Simulation summary

DFT-HSE06 gives BaCu4Se3 [P4/mmm] a theoretical minimum direct band gap of 0.89 eV.
DFT-HSE06 gives IrSbTe [P213, cubic] a theoretical minimum direct band gap of 1.60 eV.
DFT-HSE06 gives tungsten(VI) dioxydibromide (WO2Br2) [Pmc21, orthorhombic] a theoretical minimum direct band gap of 2.13 eV.
DFT-HSE06 predicts that Tl2CdCl4 [C2/c] has a theoretical minimum direct band gap of 4.23 eV.
DFT-HSE06 gives TmAgSe2 [P212121] (remark: 4f levels left out) a theoretical minimum direct band gap of 2.02 eV.
DFT-HSE06 predicts that GaScO3 [R-3, rhombohedral] has a theoretical minimum direct band gap of 6.29 eV.
DFT-r2SCAN predicts that LiInW2O8 [C2/c] has a theoretical minimum direct band gap of 3.68 eV.
DFT-HSE06 predicts that antifluorite dipotassium monoxide has a theoretical minimum direct band gap of 3.66 eV.
DFT-HSE06 gives BaSeS [Cc] a theoretical minimum direct band gap of 2.19 eV.
DFT-HSE06 predicts that anti-K2NiF4-type Bi2Ba4O has a theoretical minimum direct band gap of 1.05 eV.
DFT-HSE06 predicts that chalcopyrite zinc tin diphosphide has a theoretical minimum direct band gap of 1.74 eV. As measured, it has a band gap of 1.68 eV.
DFT-HSE06 gives lead hafnium oxide (PbHfO3) [Ima2, orthorhombic] a theoretical minimum direct band gap of 3.83 eV. In the lab, PbHfO3 (perovskite, Pbam) shows a band gap of 3.4 eV (optical measurement).